{"compound": "L12 PtNi3", "space_group": "Pm-3m", "method": "PBEsol", "electronic DOS in a window of about ±0.2 eV centered on the Fermi energy [states/eV per atom]": 1.627, "spin polarization ratio near the Fermi energy [%]": -64.31, "highest spin moment of any atom [μ_B]": 0.679}
{"compound": "Al₂NP", "space_group": "R3̄m, #166", "system": "Se_P, 1 in 7", "method": "PBE+D3(BJ)", "electronic DOS in a window of about ±0.4 eV centered on the Fermi energy [states/eV per atom]": 0.193}
{"compound": "MgBi2TiO6", "space_group": "R-3", "method": "PBEsol", "mean atomic volume [Å³ per atom]": 12.2}
{"compound": "beta-silicon nitride", "space_group": "P6₃/m, #176", "system": "Bi_Si, 1 in 12", "method": "PBE", "remark": "doubtful", "net μ_spin per cell [μ_B]": 0.500, "highest spin moment of any atom [μ_B]": 0.095}
{"compound": "WMoS₄", "space_group": "P6̄m2, #187", "system": "Sb_W, 1 in 4", "method": "PET-OMat-S+D3(BJ) (machine-learned potential)", "substitution energy [eV]": 5.39}
{"compound": "Ruddlesden–Popper potassium tetrafluoronickelate(II)", "system": "V_Ni (q = 0), 28-atom cell", "method": "r2SCAN", "calculated largest energy gap near the Fermi level [eV]": 1.652, "calculated energy separation between the highest filled and lowest empty states [eV]": 0.000}
{"compound": "LiIn", "space_group": "Pm-3m", "system": "neutral In-on-Li antisite, 32-atom cell, In-rich", "method": "PBEsol", "remark": "doubtful: it includes the strain energy of another functional's geometry", "energy of formation [eV]": 0.34}
{"compound": "indium", "system": "thin (110)-oriented layer, about 13 Å thick, with W for the outermost In", "method": "PBEsol", "WF [eV]": 5.19}
{"compound": "lanthanum yttrium oxide", "space_group": "P3m1, #156", "system": "(112̄0) facet, 5.7 Å film", "method": "PBE", "mean nearest-neighbour distance [Å]": 2.195, "vertical distance between the film's topmost and bottommost nuclei [Å]": 4.382, "minimum atomic pair distance r_min [Å]": 2.071}
{"compound": "Al₂GeSiO₇", "space_group": "Cm, #8", "system": "(010) facet, 3.9 Å film", "method": "PBE0@PBE", "calculated direct band gap [eV]": 3.764}
{"compound": "FeW₃", "space_group": "Fm3̄m, #225", "system": "(110) facet, 6.5 Å film", "method": "EAM (force field)", "surface energy σ [J/m2]": 2.47}
{"compound": "hexagonal close-packed titanium", "system": "(0001) facet, 9.2 Å film", "method": "LDA", "electronic DOS in a window of about ±0.2 eV centered on the Fermi energy [states/eV per atom]": 1.640}
{"compound": "orthorhombic rhodium germanide", "system": "(001) facet, 9.7 Å film", "method": "LDA", "WF [eV]": 4.63}
{"compound": "cubic barium zirconate", "space_group": "Pm3̄m, #221", "system": "Liᵢ (q = 0), 40-atom cell, from the pure elements", "method": "LDA", "remark": "doubtful: it includes the strain energy of another functional's geometry", "energy of formation [eV]": 0.85}
{"compound": "BiSbI₅Br", "system": "two-dimensional crystal", "method": "PBE", "remark": "doubtful", "ionization potential [eV]": 6.35}
{"compound": "cadmium telluride", "method": "LDA", "mean atomic volume [Å³ per atom]": 33.1, "measured": "volume 34.01 Å³/atom (diffraction)"}